Computed values

## PtSeTe (P3m1, No. 156)
LAK results
D(EF): 0.289 states/eV per atom

## CdSnO3 (Cm)
DFT (LDA) results
calculated bandgap energy: 0.3 eV
experimental value: CdSnO3 (perovskite): band gap 3.0 eV

## MoSn3S8 (R-3m)
PET-OMat-S (machine-learned potential) results
remark: not the ground state
min. optical phonon freq. at Γ (imag. as negative): 49.90 cm^-1

## Pb2RuNbO6 (P4/mmm), -1% biaxial strain in the (001) plane
MACE-MPA-0 (machine-learned potential) results
V/N: 13 Å3/atom

## LiBiO3 (R-3c, No. 167), biaxial ε∥ = -2%, (0001) plane
DFT-PBE results
calculated bandgap energy: 0.7 eV
experimental value: unstrained LiBiO3 (Pccn): optical gap 1.8 eV (diffuse reflectance)

## Ti4S7Te (Pm, No. 6), biaxial ε∥ = +2%, (001) plane
DFT (LDA) results
calculated bandgap energy: 0.0 eV

## Ta2O5 (Cmmm, No. 65), biaxial ε∥ = +1%, (100) plane
r2SCAN+rVV10 results
V/N: 14 Å3/atom
experimental value: unstrained Ta2O5 (Pmmm): volume 12.73 Å³/atom (diffraction)

## NiO, sheet, +2.4% uniaxial strain in its plane, at right angles to a shortest lattice vector, other dimensions held
DFT-PBEsol results
avg. NN distance rNN: 1.887 Å
distance between the outermost atomic planes: 0.001 Å
smallest first-neighbour distance of oxygen: 1.887 Å
maximum first-shell bond length around oxygen: 1.932 Å

## ZrO2 (P4_2/nmc, No. 137), [100] axis strained uniaxially by -1%
revPBE results
strain energy Es: 0.781 meV per atom
stress along the uniaxial loading direction (positive for tension): -2.123 GPa

## BaPd2P2 (I4/mmm, No. 139), initial structure: I4/mmm
rev-vdW-DF2 results
min. optical phonon freq. at Γ (imag. as negative): 41.58 cm^-1

## HfSnO4 (P-42_1m, No. 113)
DFT-PBE results
E_form: -2.6 eV/atom

## Hf5ZrN6 (P2/m, No. 10)
r2SCAN+rVV10 results
mean density of states in a window of roughly ±0.4 eV centred on EF: 0.277 states/eV per atom

## BeZnS2 (R3m)
DFT-PBEsol results
lattice constant a: 3.606 Å
c-axis length: 17.76 Å
mass per unit volume: 3.451 g/cc
avg. NN distance rNN: 2.151 Å
smallest first-neighbour distance of zinc: 2.269 Å
maximum first-shell bond length around zinc: 2.303 Å

## Pt4GeSi (C2/m, No. 12), at a pressure of 6 GPa
AM05 results
calculated bandgap energy: 0.0 eV

## MoTiNiAl6 (P2, No. 3), at a pressure of 7.5 GPa
DFT-PBE results
lattice constant a: 4.742 Å
lattice parameter b: 6.630 Å
c-axis length: 4.745 Å
mass per unit volume: 4.649 g/cc
avg. NN distance rNN: 2.558 Å
average nearest-neighbor distance at the 10-coordinate Ni site: 2.660 Å

## AlB2As3 (P3m1)
DFT-PBE results
mean density of states in a window of roughly ±0.4 eV centred on EF: 0.226 states/eV per atom

## zinc-blende HgSe, biaxial ε∥ = +1.5%, (001) plane
DFT-r2SCAN results
min. optical phonon freq. at Γ (imag. as negative): 109.1 cm^-1

## MgCo3O4 (Amm2, No. 38)
DFT-PBEsol results
remark: not the ground state
calculated bandgap energy: 0.0 eV

## Cd5S3Se2 (R3m, No. 160), biaxial ε∥ = +2%, (0001) plane
DFT-PBEsol results
V/N: 27 Å3/atom

## TaCr5N6 (P-6m2, No. 187), at a pressure of 12 GPa
PET-OMAD-S (machine-learned potential) results
V/N: 8 Å3/atom

## GeSnSeTe (P-6m2)
rev-vdW-DF2 results
V/N: 34 Å3/atom

## MnFePtNi (Pmmm), +2.4% biaxial strain in the (001) plane
DFT (LDA) results
mean density of states in a window of roughly ±0.4 eV centred on EF: 1.099 states/eV per atom
maximum spin magnetic moment on a single atom: 2.813 μ_B
strain energy Es: 12.09 meV per atom
average in-plane normal stress (+ tensile, − compressive): 6.521 GPa

## monoclinic InSe (C2/m), +2.25% uniaxial strain along [010]
DFT-r2SCAN results
calculated direct band gap: 1.247 eV
experimental value: unstrained InSe (hexagonal layered): smallest direct gap 1.4 eV

## defect chalcopyrite CdAl2S4 (I-4, No. 82), biaxial ε∥ = +1.2%, (110) plane
PBE0@PBE results
calculated bandgap energy: 4.5 eV
experimental value: unstrained CdAl2S4 (tetragonal, I-4): band gap 4.2 eV (approximate)